Simulation summary

Compound, Space group, System, Theory, Result, measured
ZnCo₂Ga, "Fm-3m, No. 225", -, DFT (r2SCAN), ρ 9.206 g/cc; nearest-neighbor distance averaged over all atoms 2.456 angstrom; a-axis lattice constant 5.672 angstrom; average Zn-site bond length (8 nearest neighbors) 2.456 angstrom, -
Mg₂Cu₃Ge, "R-3m, No. 166", -, PET-OMat-S (machine-learned potential), V/N 15.0 Å3/atom, -
Cu2AuSn2, P3m1, -, PET-OMat-S (machine-learned potential), compression modulus 82 GPa, -
In₂AlBAs₄, "Amm2, No. 38", same cell size and shape as In₂AlBP₄, hybrid DFT (HSE06), calculated minimum direct band gap 0.526 eV, -
Ra2Ba3SrSe6, Cm, -, DFT (r2SCAN), V/N 36.8 Å3/atom, -
AgAuI₂, "P6₃/mmc, No. 194", same cell size and shape as KAuI₂, hybrid DFT (HSE06), calculated E_g 2.23 eV, -
FeS, "P4/nmm, No. 129", uniaxial strain ∥ [100]: -1%, r2SCAN+D3(BJ), V/N 15.7 Å3/atom, unstrained FeS (P4/nmm): volume 16.98 Å³/atom (diffraction)
Ir₂InGa, "P4/mmm, No. 123", -, HSE12s, DOS within ~0.2 eV of E_F 0.255 states/eV per atom; average band velocity magnitude at E_F 9.153 10⁵ m/s, -
Cd2Zn4SeS5, P1, +1% uniaxial strain along [001], Stillinger-Weber (force field), strain energy per atom 0.594 meV per atom; applied uniaxial stress (σ > 0 for tension) 0.874 GPa, -
Y₃Si₂, "R-3m, No. 166", -, optB88-vdW, DOS within ~0.2 eV of E_F 1.255 states/eV per atom, -
BaPtGa, "P-6m2, No. 187", -, DFT (r2SCAN), DOS within ~0.2 eV of E_F 0.745 states/eV per atom; average band velocity magnitude at E_F 4.425 10⁵ m/s; direction-averaged Drude plasma frequency 4.431 eV; unscreened plasma energy in the basal plane 4.937 eV; intraband plasma frequency ω_p (E ∥ c) 3.188 eV; direction-averaged ρλ 15.78 10⁻¹⁶ Ω m², -
AlPS₃Se, "P1, No. 1", +1.6% (001) biaxial strain, HSE06+BSE, lowest direct exciton binding energy 0.493 eV; refractive index n at 589 nm with electron-hole interaction 2.493, -
Hf₃ZrN₄, "Pmmm, No. 47", -, DFT (r2SCAN), ρ(300 K) 17.5 μΩ cm, -
BaInAl, "I4/mmm, No. 139", -, DFT (r2SCAN), lowest zone-centre optic mode frequency (negative when imaginary) 48.20 cm^-1, -
Mg₄ZnO₅, "Immm, No. 71", at 2 GPa, hybrid DFT (HSE06), calculated E_g 5.26 eV, -
Ba₂AlNbO₆, "Fm-3m, No. 225", uniaxial strain ∥ [111]: +2%, HSE06+BSE, lowest direct exciton binding energy 0.761 eV; refractive index n at 589 nm with electron-hole interaction 2.266, -